First-principles data

Formula, Space group, System, Theory, Remark, Result, expt.
TiZr2Zn, R-3m, -, PBE, -, volume per atom 19.5 Å3/atom, -
CdCuGe2O6, "R3, #146", -, PBE, -, magnetic moment per atom 0.10 μB per atom, -
LiAgCl2, R-3m, "+1.6% uniaxial strain along [1-100], other dimensions held", optB88-vdW, without LO-TO splitting, ω_max(Γ) 279 1/cm, -
GdIr4Ge2, P42/mnm, -, PBE+U, -, a 7.743 angstrom; c-axis length 3.947 angstrom, -
GaS, -, "isolated sheet, under an in-plane biaxial strain of +1.5%", LAK, -, theoretical band gap 2.92 eV, -
wurtzite GaSb, -, -, PBE, -, volume per atom 30.0 Å3/atom, -
W5MoN6, "P-6m2, #187", under biaxial strain of +0.5% in the (0001) plane, revPBE, -, electronic density of states near the Fermi level (within about 0.4 eV) 0.545 states/eV per atom, -
Co2FeAl, "Fm-3m, #225", -, WC, -, average Fermi velocity 6.146 10⁵ m/s; max. atomic spin moment ms 2.705 μ_B, "CoFe0.5Al0.5 (Pm-3m): ordered moment = 2.68 μB (film, 10 nm, for Fe, 300 K, XMCD sum rules)"
WS2, -, "isolated sheet, under an in-plane biaxial strain of +2%", revPBE, without LO-TO splitting, ω_max(Γ) 412 1/cm, -
La2CoHfO6, "Fm-3m, #225", -, PBE, not the ground state, volume per atom 13.2 Å3/atom, -
K4AgAuSbAs, "Cm, #8", under biaxial strain of -0.75% in the (001) plane, PET-OMAD-S (machine-learned potential), -, volume per atom 30.6 Å3/atom, -
Hf2Sn3O10, "R-3m, #166", -, r²SCAN+rVV10, -, theoretical direct band gap 2.183 eV, -